Computed values

When triclinic Cu8TiSn3S12 (P1, no. 1) is calculated with HSE06 hybrid DFT, the volume is 20 Å³/atom.

When O at an interstitial site (O(i)) in cubic YGe64 (P-43m, no. 215) is calculated with r2SCAN meta-GGA (remark: with the framework broken), the binding energy of one added O atom is 2.54 eV.

We ran the study of doping limits (r²SCAN, against HSE06's band edges) on cubic CdSc2O4 (Fd-3m, no. 227) and found that its n-type doping limit below the conduction-band bottom is 0.80 eV and its p-type doping limit above the valence-band top is 1.69 eV.

When tetragonal SrCaSb (I4/mmm, no. 139) is calculated with r²SCAN+rVV10, the density is 4.05 g/cm³, the energy above competing phases is -45 meV/atom and the cohesive energy is 3.44 eV/atom.

When a neutral Bi-site vacancy (VBi) in rhombohedral Bi8Te3 (R-3m, no. 166) is calculated with r²SCAN+rVV10, the change of the net moment by a vacancy is 0.00 μB.

We ran HSE06 hybrid DFT on chalcopyrite CdGeP2 and found that its volume is 22 Å³/atom. Experiment gives it a volume of 22.15 Å³/atom (diffraction).

We ran HSEsol on monoclinic ordered Cu2MgGeTe3.75S0.25 (Cm, no. 8) and found that its formation energy is -0.4 eV/atom.

We ran r2SCAN meta-GGA on tetragonal MnPt4Zn3 (I4/mmm, no. 139) and found that its largest atomic moment is 4.03 μB, its magnetisation is 0.00 T, its size of the spin polarisation at Fermi level is 0.00 % and its lead of parallel spins over the best other order is -52 meV per magnetic atom.

We ran r2SCAN meta-GGA on triclinic Li3Ga(BO3)2 (P-1, no. 2) and found that its elongation of the equilibrium shape is 1.744, its flatness of the equilibrium shape is 1.97, its share of the equilibrium shape on its main form of face is 56 %, its mean surface energy of the equilibrium shape is 0.51 J/m², its formation energy of a 5 nm particle is -2.383 eV per atom and its sphericity of the equilibrium shape is 0.74.

When tetragonal Ta2CN (P4/mmm, no. 123) is calculated with r2SCAN meta-GGA, the elongation of the equilibrium shape is 1.08, the flatness of the equilibrium shape is 1, the mean surface energy of the equilibrium shape is 1.41 J/m², the formation energy of a 5 nm particle is -0.703 eV per atom and the sphericity of the equilibrium shape is 0.81.

We ran r²SCAN+rVV10 on MgPdIn3 (I4mm) and found that its formation energy is -0.3 eV/atom.

We ran r2SCAN meta-GGA on orthorhombic Ba2ScO3F (Immm, no. 71) and found that its calculated band gap is 3.5 eV.

We ran r2SCAN meta-GGA on tetragonal InAl8 (I4/mmm, no. 139) and found that its net magnetic moment is 0.0 μB/atom.

When the (150) facet of orthorhombic Ca2CdAs2 (Cmc21, no. 36) is calculated with r2SCAN meta-GGA, the surface energy is 0.8 J/m2.

We ran r²SCAN+rVV10 on Er5Tl3 (I4/mcm) and found that its shear modulus is 40 GPa and its Young's modulus is 99 GPa.

We ran r²SCAN+rVV10 on orthorhombic CaMgAl (Imma, no. 74) (remark: 74% if the elements aren't told apart) and found that its share of the equilibrium shape on its main form of face is 27 %.

When scheelite-type AgTcO4 is calculated with r²SCAN+rVV10, the bulk modulus is 59 GPa.

When orthorhombic AlAs3O6 (Cmc21, no. 36) is calculated with r²SCAN+rVV10, the net magnetic moment is 0.0 μB/atom.

We ran r2SCAN meta-GGA on the (02-3) facet of triclinic Gd8BiAl7O24 (P-1, no. 2) and found that its surface energy is 1.1 J/m2.

When orthorhombic Ca3Au2Bi2 (Cmmm, no. 65) is calculated with r²SCAN+rVV10, the density is 8.39 g/cm³, the energy above competing phases is 31 meV/atom, the cohesive energy is 3.62 eV/atom and the states at Fermi level is 0.30 per eV per atom.

When tetragonal Hf4NbN5 (I4/m, no. 87) is calculated with GGA-PBEsol, the density is 12.95 g/cm³, the energy above competing phases is 31 meV/atom and the states at Fermi level is 0.23 per eV per atom.

When Ba3Nb4O12 (P4/mmm) is calculated with r2SCAN meta-GGA, the volume is 14 Å³/atom.

When cadmoindite (CdIn2S4) is calculated with r2SCAN meta-GGA, the calculated least direct gap is 1.88 eV. Experimentally, CdIn2S4 (Fd-3m) has a smallest direct gap of 2.62 eV (300 K, absorption).

We ran r²SCAN+U, at the ground state's structure on KGd(CO3)2 (C2/c) and found that its estimated depth of Ce³⁺'s 5d level below the conduction band is 0.53 eV.

When the (001) facet of orthorhombic Rb3Sn4 (Immm, no. 71) is calculated with r2SCAN meta-GGA (remark: on (001), nearest to Rb and Sn), the barrier to splitting adsorbed H2O in r2SCAN is 0.76 eV, the barrier to splitting gaseous H2O in r2SCAN is 0.19 eV, the energy of H2O's fragments side by side in r2SCAN is -0.07 eV and the transition-state energy for splitting H2O in r2SCAN is 0.189 eV.

When the (10-11) surface of Ti13Co8Al9 (R3m) is calculated with r2SCAN meta-GGA, the adsorption energy of C by r2SCAN is 0.628 eV, the adsorption energy of CH3 by r2SCAN is -0.33 eV and the adsorption energy of C less that of CH3 by r2SCAN is 0.96 eV.

We ran r2SCAN meta-GGA on Ba3Co10O17 (R-3m) and found that its volume is 11 Å³/atom. Measurements on it find a volume of 11.20 Å³/atom (296 K, diffraction).

We ran r2SCAN meta-GGA on Mg4Al6O13 (I-43m) and found that its shear modulus is 50 GPa and its Young's modulus is 132 GPa.

When the (111) surface of Mg4Ir2B3 (C2/m) is calculated with r2SCAN meta-GGA, the surface energy is 1.5 J/m2.

We ran the study of adsorption in HSE06 (starting from r²SCAN+rVV10's structures) on the (100) facet of cubic Hg3BeTe4 (P-43m, no. 215) and found that its adsorption energy of CO by HSE06 is -0.02 eV.

We ran r2SCAN meta-GGA on Rh2Cu (P-3m1) and found that its shear modulus is 110 GPa and its Young's modulus is 286 GPa.

We ran HSE06 hybrid DFT on monoclinic Na2Ni2B12O21 (C2/c, no. 15) and found that its calculated least direct gap is 5.47 eV.